Cs3TaO2S2 (space group Imm2), at 0.5 GPa by DSH → calculated bandgap energy 5.66 eV
OsAsSe (space group P21/c) by PBEsol (remark: without LO-TO splitting) → maximum zone-center phonon frequency (no LO-TO splitting) 313 cm-1
CsH2P (space group Cm) by PET-MAD-S 1.6+D3(BJ) (machine-learned potential) → E_form -0.39 eV/atom
TlCa2IO6 (space group R3) by PBEsol → ε(0) 12.0
Bi2SrO4 (space group C2/m), -2% strain applied along the [001] axis by r²SCAN+rVV10 → cell volume per atom 17.5 Å³ per atom
Hf2Si (space group P63/mmc) by r²SCAN → density of states N(E) averaged over approximately EF ± 0.2 eV 0.352 states/eV per atom, orientationally averaged unscreened plasma frequency 2.261 eV, in-plane Drude plasma frequency 1.939 eV, bulk resistivity × MFP, directional mean 44.85 10⁻¹⁶ Ω m², bulk resistivity × MFP, basal plane 54.07 10⁻¹⁶ Ω m², ρλ figure of merit for c-axis transport 33.45 10⁻¹⁶ Ω m²
IrSc2Mg (space group P4/mmm), using the MgSc2Ni cell parameters by HSE06 (remark: doubtful) → mean magnitude of the group velocity on the Fermi surface 4.403 10⁵ m/s
Cu4Zr2Se5S (space group Cm) by SG4 → mixing enthalpy with respect to C2/m Cu2ZrS3 and C2/m Cu2ZrSe3 8.562 meV atom⁻¹
BN (space group Fmm2), +1% (010) biaxial strain by rev-vdW-DF2 → E_strain 5.692 meV atom⁻¹, ⟨σ∥⟩ (tension positive) 10.26 GPa
Nb2BAs (space group P63/mmc) by PET-OMAD-S (machine-learned potential) → compression modulus 181 GPa
Pd3Hf (space group Pm-3m) by HISS → cell volume per atom 15.7 Å³ per atom; vs experimental value: Pd3Hf (P63/mmc): volume = 15.57 Å³/atom (diffraction)
MgSnSe2 (space group P63mc), -0.8% strain applied along the [1-100] axis by r²SCAN+rVV10 → minimum optical phonon frequency ω_min at the Γ point (imaginary modes negative) 22.12 cm-1
Cd2GeS4 (space group I-4) by PBEsol → effective mass of electrons 0.19 m_0
α-AlF3 (space group R-3c) by HSE06+BSE → binding energy E_bind of the lowest momentum-direct exciton 1.849 eV, lowest bright exciton energy 8.998 eV, real part of the complex refractive index at 589 nm with excitonic effects 1.425; vs experimental value: refractive index = 1.38 (at 589 nm)
Sc2Ba2O5 (space group P4/mmm), at a pressure of 3 GPa by PBEsol (remark: without LO-TO splitting) → maximum zone-center phonon frequency (no LO-TO splitting) 760 cm-1
Al5In2As4P3 (space group R3m), -1% (0001) biaxial strain by r²SCAN → ε(0) 10.7